Formula; Space group; Case; observed; Theory; Remark; Result
AlRh5; No. 65; Pb-on-Al substitution, substituted fraction x = 1/6; -; r²SCAN; -; density of states N(E) averaged over approximately E_F ± 0.4 eV 1.089 states/eV per atom
La3YGa4; P4/mmm; neutral La-on-Y antisite, 32-atom cell; -; HSE06; -; density of states N(E) averaged over approximately E_F ± 0.4 eV 0.394 states/eV per atom
Hf2Zr2SnS10; P-1; neutral S vacancy (next to 2 Hf and 1 Zr), 30-atom cell, from the pure elements; -; r2SCAN+D3(BJ); doubtful; energy of formation 3.7 eV
RuTiSi; No. 62; -; -; r2SCAN+D3(BJ)+SOC; -; density of states N(E) averaged over approximately E_F ± 0.4 eV 0.442 states/eV per atom
BaCdSbF; P4/nmm; -; a = 4.579, c = 9.74 Å (200 K, diffraction); r²SCAN; -; unit cell dimension a 4.617 Å
NiSr2O3Cl(100) surface; No. 129; 5.7 Å slab; -; r2SCAN+rVV10; -; vacuum work function 4.5 eV
MnMoNbTa(110) surface; No. 99; 8.8 Å slab; -; PET-OMat-S (machine-learned potential); -; surface energy per unit area 2.5 J m⁻²
CoTi6S2(10-10) surface; No. 189; 17.3 Å slab; -; r²SCAN; -; "density of states N(E) averaged over approximately E_F ± 0.2 eV 0.660 states/eV per atom; spin polarisation of the electronic states near the Fermi level 11.30 %; largest atomic spin magnetic moment 0.940 Bohr magnetons"
LaPSe; Pnma; -; -; HSE06; -; enthalpy of formation -1.8 eV per atom
Nb2Ge; No. 140; -; -; r²SCAN; -; "unit cell dimension a 6.194 Å; cell parameter along the c axis 5.327 Å"
BiKS2; No. 164; neutral Bi antisite on the S site, 36-atom supercell; -; r²SCAN; -; "mean radial displacement of the defect's first coordination shell (positive outward) 0.152 Å; largest atomic shift in the host crystal 0.272 Å"
CrNaRb2Cl6; No. 225; vanadium-on-Cr substitution, substituted fraction x = 1/4; -; PBEsol; -; "unit cell dimension a 10.06 Å; average of the 6 shortest interatomic distances from the doping site 2.356 Å; volumetric strain based on volume per atom 0.313 %"
Hf2Rh2Au; P4/mbm; (100) surface, 11.0 Å film; -; optB88-vdW; -; calculated electronic band gap 0.0 eV
Al3Y2Si2(100) surface; No. 12; 5.0 Å slab; -; PBEsol; -; calculated electronic band gap 0.0 eV
Pt2CaGeSi(100) surface; No. 129; 12.7 Å slab; -; rev-vdW-DF2; -; vacuum work function 4.2 eV
AgInSe2; Pna21; (100) surface, 11.0 Å film; -; rMS-RPBEl; -; CBM depth below vacuum 4.4 eV
RhNi; I41/amd; (100) surface, 5.4 Å film; -; mBEEF; doubtful; net magnetization 0.8 μ_B/atom
Mn5B2Ge; No. 69; neutral B antisite on the Ge site, 32-atom simulation cell, with respect to the elemental phases; -; PBEsol; -; energy of formation -0.2 eV
Ba3Si2As4; No. 15; -; -; r2SCAN+D4; doubtful: it includes the strain energy of another functional's geometry; enthalpy of formation -1.0 eV per atom
AlCo2Si; No. 225; -; -; WC; -; "density of states N(E) averaged over approximately E_F ± 0.2 eV 0.361 states/eV per atom; mean Fermi speed 4.943 10⁵ m/s; spin polarisation of the electronic states near the Fermi level 37.04 %; largest atomic spin magnetic moment 0.585 Bohr magnetons"
Nb2CN(11-20) surface; No. 194; 7.8 Å slab; -; r²SCAN; -; density of states N(E) averaged over approximately E_F ± 0.2 eV 0.513 states/eV per atom
Al6Ni4CoRh; No. 25; neutral vacant Ni site (site 2 of 4), 24-atom simulation cell, with respect to the elemental phases; -; SevenNet-0 (machine-learned potential); -; energy of formation 1.0 eV
Al11MnLa; No. 2; Ni-on-Al substitution (next to 10 Al), substituted fraction x = 1/22; -; HSE06; -; ΔE_sub -1.8 eV
CsCaMnCl6; C2; (100) surface, 6.9 Å film; -; PBEsol+DMFT; -; "maximum dynamically screened moment of a d shell in the paramagnetic state 4.052 Bohr magnetons; maximum instantaneous local moment of a d shell 4.140 Bohr magnetons"